rhombohedral Cd2HfGeO6 (R3), at 4 GPa | PBEsol | atomic volume 11.2 A^3/atom
tetragonal BaSrNb2O6 (P4/mmm), +1% biaxial strain in the (100) plane | SevenNet-l3i5 (machine-learned potential) | atomic volume 14.2 A^3/atom
L10 NiZn (P4/mmm), +3% biaxial strain in the (001) plane | PBE | atomic volume 12.2 A^3/atom; vs experiment: unstrained NiZn (P4/mmm): volume = 12.19 Å³/atom (diffraction)
hexagonal MgFe3B2 (P6_422) | PBE | atomic volume 10.3 A^3/atom